Computed values

Formula; Space group; System; Theory; Remark; Result; lab value
hexagonal GST147; -; uniaxial [11-20] strain of +0.75%; r2SCAN+rVV10; -; volume 31.7 Å³ per atom; -
NSnTi2; P63/mmc, No. 194; -; PBEsol; -; "lowest optical phonon at the zone centre (negative if imaginary) 70.40 cm⁻¹; resistivity from phonons at 300 K (in the basal plane) 17.77 μΩ cm; resistivity from phonons at 300 K (along c) 53.36 μΩ cm; electron-phonon coupling constant λ 0.468; electrons' mean free path at 300 K 5.021 nm"; -
Al6As5Sb; P3m1; +1.5% biaxial strain in the (0001) plane; r²SCAN; -; volume 24.5 Å³ per atom; -
Ag2Au3Sn; R32, No. 155; -; PBEsol; -; "density of states within about 0.2 eV of the Fermi level 0.235 states/eV per atom; Drude plasma energy (mean over directions) 5.293 eV; Drude plasma energy (in the basal plane) 5.444 eV; Drude plasma energy (along c) 4.978 eV; resistivity times mean free path, ρλ (mean over directions) 16.45 10⁻¹⁶ Ω m²; resistivity times mean free path, ρλ (in the basal plane) 14.84 10⁻¹⁶ Ω m²"; -
IrMn; Pmma, No. 51; -; r²SCAN; "not the ground state; doubtful"; volume 12.3 Å³ per atom; IrMn (P4/mmm): volume 13.53 Å³/atom (diffraction)
TlGaSSe; C2/m; -; SCAN+rVV10; doubtful: it includes the strain energy of another functional's geometry; formation energy -0.37 eV per atom; -
Fr2Mn2BrCl5; Amm2; +0.8% uniaxial strain along [100]; PBEsol; not the ground state; "largest spin moment on one atom 4.424 μB; energy relative to the unstrained cell 0.257 meV/atom; uniaxial stress, positive in tension 0.353 GPa"; -
Mg2ZnO3; Cmcm; -; PBEsol; -; volume 11.1 Å³ per atom; -
AlBP2; P3m1, No. 156; uniaxial [1-100] strain of +0.5%; MS1; -; theoretical smallest direct gap 1.881 eV; -
O4SnTi; I-4m2, No. 119; (001)-plane biaxial strain: +1.5%; r²SCAN; -; strain normal to the (001) plane -1.800 %; -
ZrTi2NbGe2; P4mm; -; r²SCAN; -; "density 6.841 g/cm³; mean distance to the nearest neighbour 2.689 Å; lattice constant a 3.732 Å; lattice constant c 7.408 Å; mean distance from the Nb site to its 5 nearest neighbours 2.755 Å"; -
Ge4SiSn3; Amm2, No. 38; -; PET-MAD-S 1.6 (machine-learned potential); "metallic, and in good metals electrons carry most of the heat; the lattice part leaves out scattering by electrons, so may be too high"; "mean lattice thermal conductivity at 300 K 18.36 W/(m K); mean lattice thermal conductivity at 300 K with a single isotope of each element 19.74 W/(m K)"; -
chromium silicon tritelluride; R-3, No. 148; -; PET-OMat-S+D3(BJ) (machine-learned potential); -; lowest optical phonon at the zone centre (negative if imaginary) 82.48 cm⁻¹; -
Al3GaN3P; Amm2, No. 38; -; PET-OMat-S+D3(BJ) (machine-learned potential); -; elastic Debye temperature 661.3 K; -
Cd2STe; P3m1; -; mBJ; -; theoretical smallest direct gap 1.236 eV; -
Ga2AlNP2; I-4m2; -; PET-OMAD-S+D3(BJ) (machine-learned potential); -; "elastic constant C44 66.22 GPa; Poisson's ratio (Hill average) 0.298; Vickers hardness (empirical estimate) 7.690 GPa; longitudinal speed of sound in a polycrystal 6.605 km/s; transverse speed of sound in a polycrystal 3.543 km/s; elastic Debye temperature 462.4 K"; -
Ga3InP4; P3m1, No. 156; -; GFN1-xTB (tight binding); -; volume 23.2 Å³ per atom; -
Lu3MgO; Pm-3m, No. 221; (111)-plane biaxial strain: +2%; PET-OMAD-S (machine-learned potential); -; volume 20.6 Å³ per atom; -
zinc-blende mercury(II) sulfide; -; -; N12-SX; -; volume 25.9 Å³ per atom; volume 25.05 Å³/atom (diffraction)
tantalum monophosphide; I41md, No. 109; uniaxial [110] strain of -0.8%; PET-MAD-S 1.6+D3(BJ) (machine-learned potential); -; "energy relative to the unstrained cell 0.986 meV/atom; uniaxial stress, positive in tension -2.626 GPa"; -
B2Ba4BrClO6; P3m1, No. 156; -; HSE06; -; formation energy -2.87 eV per atom; -
MgZnCd2S3Se; Cm; -; vdW-DF-C09; -; formation energy -0.96 eV per atom; -
SrPb3Se4; Cmmm; -; r²SCAN; doubtful; "mean electronic relative permittivity 11.57; long-wavelength refractive index (mean over directions) 3.401"; -
HgCdTe2; Pmc21; -; PBEsol; -; "lowest optical phonon at the zone centre (negative if imaginary) 19.32 cm⁻¹; mean lattice thermal conductivity at 300 K 1.546 W/(m K); mean lattice thermal conductivity at 300 K with a single isotope of each element 1.551 W/(m K)"; -
RbN3; P4/mmm; -; MS1; -; volume 20.4 Å³ per atom; -
BiLiMg; R-3m, No. 166; -; PBEsol; -; "transverse speed of sound in a polycrystal 1.991 km/s; elastic Debye temperature 222.5 K"; -
MgSr2Zn; P4/mmm, No. 123; +2.25% [100]/[001] shear strain; PBEsol; -; "density of states within about 0.2 eV of the Fermi level 0.751 states/eV per atom; mean Fermi velocity 4.259 10⁵ m/s; energy relative to the unstrained cell 1.231 meV/atom; shear stress 0.537 GPa"; -
K6S2Se; I4/mmm; -; r²SCAN; doubtful; hole mass (harmonic mean over directions) 7.986 m_e; -
Al2Fe3Ga; P4/mmm, No. 123; -; HSE06; doubtful: it relaxed to a cell whose proportions differ from the given one's by over 8%; lowest optical phonon at the zone centre (negative if imaginary) 111.7 cm⁻¹; -
Al2CuNiTi2Zn2; P-4m2, No. 115; -; SevenNet-l3i5 (machine-learned potential); -; volume 14.1 Å³ per atom; -
silver(I) cyanide; R3m, No. 160; -; PET-MAD-S 1.6+D3(BJ) (machine-learned potential); doubtful: it relaxed to a cell whose proportions differ from the given one's by over 8%; volume 16.7 Å³ per atom; -
Ga2InTe2; Cm, No. 8; -; PBEsol; -; volume 25.8 Å³ per atom; -